Q: What does r2SCAN+U give for K6Co2O5 (P42/mnm)?
A: The rate of change of the band gap with pressure is 83.9 meV/GPa, the computed volume deformation potential of the band gap aV is -3.38 eV, the computed volume deformation potential of the minimum direct band gap is -3.40 eV, the logarithmic volume derivative of the magnetic moment is 0.10 and the bulk modulus (K) is 40.3 GPa.

Task: estimate the r2SCAN result for potassium metaarsenate (P-1).
Answer: rate of change of the band gap with pressure 24.7 meV/GPa, computed volume deformation potential of the band gap aV -0.56 eV, computed volume deformation potential of the minimum direct band gap -0.56 eV and bulk modulus (K) 22.6 GPa

Q: What does r2SCAN give for BaSr3O4 (Cmmm)?
A: The rate of change of the band gap with pressure is -27.4 meV/GPa, the computed volume deformation potential of the band gap aV is 2.41 eV, the computed volume deformation potential of the minimum direct band gap is 2.41 eV and the bulk modulus (K) is 88.0 GPa.

Task: estimate the r2SCAN+rVV10 result for C4H2CsN3O4 (P21/c).
Answer: rate of change of the band gap with pressure -36.2 meV/GPa, computed volume deformation potential of the band gap aV 0.70 eV, computed volume deformation potential of the minimum direct band gap 0.46 eV and bulk modulus (K) 19.3 GPa

Task: estimate the r2SCAN result for Ag2VO2(AsO4) (P-1).
Answer: rate of change of the band gap with pressure 13.6 meV/GPa, computed volume deformation potential of the band gap aV -0.73 eV, computed volume deformation potential of the minimum direct band gap -0.64 eV and bulk modulus (K) 53.8 GPa

Q: What does r2SCAN give for Heusler Ba2HgSn?
A: The rate of change of the band gap with pressure is -38.6 meV/GPa, the computed volume deformation potential of the band gap aV is 1.08 eV, the computed volume deformation potential of the minimum direct band gap is 1.63 eV and the bulk modulus (K) is 27.9 GPa.

Q: What does r2SCAN+rVV10 give for NaLiTe (Pnma)?
A: The rate of change of the band gap with pressure is 154 meV/GPa, the computed volume deformation potential of the band gap aV is -4.12 eV, the computed volume deformation potential of the minimum direct band gap is -4.12 eV and the bulk modulus (K) is 26.7 GPa.

Q: What does r2SCAN+rVV10 give for C12H8MnN4S2 (C2/c)?
A: The rate of change of the band gap with pressure is -26.0 meV/GPa, the computed volume deformation potential of the band gap aV is 0.31 eV, the computed volume deformation potential of the minimum direct band gap is 0.23 eV, the logarithmic volume derivative of the magnetic moment is 0.00 and the bulk modulus (K) is 11.8 GPa.

Task: estimate the r2SCAN+rVV10 result for RbHf2Br9 (P2/c).
Answer: rate of change of the band gap with pressure -77.5 meV/GPa, computed volume deformation potential of the band gap aV 1.05 eV, computed volume deformation potential of the minimum direct band gap 1.06 eV and bulk modulus (K) 13.6 GPa

Task: estimate the r2SCAN+U result for rubidium iron tetrafluoride (P4/mmm).
Answer: rate of change of the band gap with pressure -18.2 meV/GPa, computed volume deformation potential of the band gap aV 0.96 eV, computed volume deformation potential of the minimum direct band gap 0.97 eV, logarithmic volume derivative of the magnetic moment 0.04 and bulk modulus (K) 52.8 GPa

Task: estimate the r2SCAN result for BaCaSiO4 (P21/m).
Answer: rate of change of the band gap with pressure 114 meV/GPa, computed volume deformation potential of the band gap aV -7.17 eV, computed volume deformation potential of the minimum direct band gap -7.17 eV and bulk modulus (K) 62.8 GPa

Q: What does r2SCAN+rVV10 give for K2CuAs (Cmcm)?
A: The rate of change of the band gap with pressure is -11.6 meV/GPa, the computed volume deformation potential of the band gap aV is 0.29 eV, the computed volume deformation potential of the minimum direct band gap is 0.74 eV and the bulk modulus (K) is 25.0 GPa.

Q: What does r2SCAN+rVV10 give for Ba3BPS7 (Pnma)?
A: The rate of change of the band gap with pressure is -23.1 meV/GPa, the computed volume deformation potential of the band gap aV is 0.85 eV, the computed volume deformation potential of the minimum direct band gap is 0.88 eV and the bulk modulus (K) is 36.8 GPa.

Q: What does r2SCAN give for LiInSi2O6 (C2/c)?
A: The rate of change of the band gap with pressure is 63.9 meV/GPa, the computed volume deformation potential of the band gap aV is -6.97 eV, the computed volume deformation potential of the minimum direct band gap is -8.09 eV and the bulk modulus (K) is 109 GPa.

Task: estimate the r2SCAN+rVV10 result for C20H20Cl4I2N4 (P-1).
Answer: rate of change of the band gap with pressure -67.2 meV/GPa, computed volume deformation potential of the band gap aV 0.80 eV, computed volume deformation potential of the minimum direct band gap 0.34 eV and bulk modulus (K) 12.0 GPa

Task: estimate the r2SCAN+U+rVV10 result for jokokuite (MnSO4·5H2O).
Answer: rate of change of the band gap with pressure -11.1 meV/GPa, computed volume deformation potential of the band gap aV 0.40 eV, computed volume deformation potential of the minimum direct band gap 0.41 eV, logarithmic volume derivative of the magnetic moment 0.00 and bulk modulus (K) 36.6 GPa

Task: estimate the r2SCAN result for CaTa2O6 (C2/m).
Answer: rate of change of the band gap with pressure 3.3 meV/GPa, computed volume deformation potential of the band gap aV -0.34 eV, computed volume deformation potential of the minimum direct band gap -0.34 eV and bulk modulus (K) 103 GPa

Q: What does r2SCAN give for scandium orthoaluminate perovskite?
A: The rate of change of the band gap with pressure is 7.5 meV/GPa, the computed volume deformation potential of the band gap aV is -1.69 eV, the computed volume deformation potential of the minimum direct band gap is -3.36 eV and the bulk modulus (K) is 226 GPa.
Experimentally, it has a bulk modulus of 232 GPa (orthorhombic perovskite, 298 K).

Q: What does r2SCAN+rVV10 give for C3H8N10O4 (P-1)?
A: The rate of change of the band gap with pressure is -268 meV/GPa, the computed volume deformation potential of the band gap aV is 3.61 eV, the computed volume deformation potential of the minimum direct band gap is 3.30 eV and the bulk modulus (K) is 13.5 GPa.

Task: estimate the r2SCAN result for CuScOSe (P4/nmm).
Answer: rate of change of the band gap with pressure 30.0 meV/GPa, computed volume deformation potential of the band gap aV -2.98 eV, computed volume deformation potential of the minimum direct band gap -4.69 eV and bulk modulus (K) 99.1 GPa

Task: estimate the r2SCAN result for copper(II) oxysulfate (C2/m).
Answer: rate of change of the band gap with pressure 2.3 meV/GPa, computed volume deformation potential of the band gap aV -0.15 eV, computed volume deformation potential of the minimum direct band gap -0.17 eV, logarithmic volume derivative of the magnetic moment 0.09 and bulk modulus (K) 67.2 GPa

Q: What does r2SCAN give for Li16Ta2ON8 (R-3)?
A: The rate of change of the band gap with pressure is 7.5 meV/GPa, the computed volume deformation potential of the band gap aV is -0.65 eV, the computed volume deformation potential of the minimum direct band gap is -0.75 eV and the bulk modulus (K) is 87.6 GPa.

Task: estimate the r2SCAN result for Ge3O4 (P42/mbc).
Answer: rate of change of the band gap with pressure 27.2 meV/GPa, computed volume deformation potential of the band gap aV -2.34 eV, computed volume deformation potential of the minimum direct band gap -2.86 eV and bulk modulus (K) 86.1 GPa

Q: What does r2SCAN give for YTaCo2Sb2 (Pmn21)?
A: The rate of change of the band gap with pressure is 6.5 meV/GPa, the computed volume deformation potential of the band gap aV is -0.82 eV and the bulk modulus (K) is 126 GPa.

Q: What does r2SCAN+U give for BaSm2CoO5 (Immm) (remark: 4f levels left out; 4f moments left out)?
A: The rate of change of the band gap with pressure is -31.6 meV/GPa, the computed volume deformation potential of the band gap aV is 4.28 eV, the computed volume deformation potential of the minimum direct band gap is 4.28 eV, the logarithmic volume derivative of the magnetic moment is 0.05 and the bulk modulus (K) is 136 GPa.

Q: What does r2SCAN+U give for BaNiTeO6 (P312)?
A: The rate of change of the band gap with pressure is 16.6 meV/GPa, the computed volume deformation potential of the band gap aV is -1.70 eV, the computed volume deformation potential of the minimum direct band gap is -1.70 eV and the bulk modulus (K) is 103 GPa.

Q: What does r2SCAN+rVV10 give for Cs2Zn3SnAs4 (C222)?
A: The rate of change of the band gap with pressure is 21.3 meV/GPa, the computed volume deformation potential of the band gap aV is -0.68 eV, the computed volume deformation potential of the minimum direct band gap is -1.07 eV and the bulk modulus (K) is 31.8 GPa.

Q: What does r2SCAN+U give for Ba2Co(AsO4)2 (P-1)?
A: The rate of change of the band gap with pressure is 2.8 meV/GPa, the computed volume deformation potential of the band gap aV is -0.15 eV, the computed volume deformation potential of the minimum direct band gap is -0.02 eV, the logarithmic volume derivative of the magnetic moment is -0.01 and the bulk modulus (K) is 54.9 GPa.

Task: estimate the r2SCAN result for AlSiP (P3m1).
Answer: rate of change of the band gap with pressure -22.9 meV/GPa, computed volume deformation potential of the band gap aV 2.08 eV and bulk modulus (K) 90.7 GPa

Q: What does r2SCAN+U give for BaMnTeO6 (P312)?
A: The rate of change of the band gap with pressure is 32.5 meV/GPa, the computed volume deformation potential of the band gap aV is -3.19 eV, the computed volume deformation potential of the minimum direct band gap is -3.34 eV, the logarithmic volume derivative of the magnetic moment is 0.32 and the bulk modulus (K) is 98.3 GPa.

Task: estimate the r2SCAN+rVV10 result for CaAg2Te2 (P-3m1).
Answer: rate of change of the band gap with pressure 38.7 meV/GPa, computed volume deformation potential of the band gap aV -1.92 eV, computed volume deformation potential of the minimum direct band gap -1.92 eV and bulk modulus (K) 49.5 GPa

Task: estimate the r2SCAN+U result for CrVO4 (P21).
Answer: rate of change of the band gap with pressure -39.8 meV/GPa, computed volume deformation potential of the band gap aV 6.94 eV, computed volume deformation potential of the minimum direct band gap 7.23 eV, logarithmic volume derivative of the magnetic moment -0.04 and bulk modulus (K) 174 GPa
When CrVO4 (orthorhombic CrVO4-type (phase III), Cmcm) is measured, the bulk modulus is 63 GPa (300 K, high-pressure powder XRD). When CrVO4 (phase II) is measured, the pressure slope of the gap is 1.9 meV/GPa (optical absorption).